Simulation summary

rutile CrO2 (P42/mnm), (001) surface, 5.8 Å film by WC => theoretical bandgap 0.60 eV
rhombohedral ScSbSe2Te (R3m), sheet, 1 layer by DFT (LDA) => theoretical bandgap 0.53 eV
tetragonal PdAu3 (I4/mmm), (100) face, 6.1 Å film by DFT-PBEsol => theoretical bandgap 0.00 eV
orthorhombic ordered Sc0.5Al0.5N (Pmmn), (010) face, 6.5 Å film by hybrid DFT (HSE06) => theoretical bandgap 2.47 eV
corundum-type diindium trioxide, (0001) face, 4.8 Å film by DFT-PBE => theoretical bandgap 1.26 eV; vs experimental value: bulk In2O3 (corundum type, R-3c): band gap = 3.0 eV (approximate)
karrooite (magnesium dititanate) (Cmcm) by DFT-PBE => theoretical bandgap 2.88 eV; vs experimental value: band gap = 3.6 eV (298 K)
monoclinic PtPdTe4 (P21/c), (001) face, 6.6 Å film by DFT-PBEsol => theoretical bandgap 0.22 eV
Al3P2As (P3m1) by HSE06@PBE => theoretical bandgap 2.03 eV
rhombohedral ordered KCl0.5I0.5 (R-3m) by GLLB-SC => theoretical bandgap 7.43 eV
trigonal ordered Mg0.25Zn0.75I2 (P-3m1) by rev-vdW-DF2 => theoretical bandgap 1.85 eV
tetragonal MgHg2Te3 (I-4m2) by HSE06@PBE => theoretical bandgap 0.84 eV
K4HfCS6 (Imm2), (010) surface, 17.0 Å film by optB86b-vdW => theoretical bandgap 1.72 eV
trigonal Pd2AuSn2 (P3m1), (11-20) face, 4.4 Å film by WC => theoretical bandgap 0.00 eV
tetragonal BaTeS2 (P-421m), (100) face, 7.2 Å film by HSE06@PBE => theoretical bandgap 2.35 eV
marcasite-type osmium diantimonide, (100) face, 14.9 Å film by DFT-PBEsol => theoretical bandgap 0.00 eV; vs experimental value: bulk OsSb2 (Pnnm): optical gap = 0.21 eV (at 298 K, by diffuse reflectance)
tetragonal ordered InP0.5Sb0.5 (P-4m2) by DFT-PBE => theoretical bandgap 0.00 eV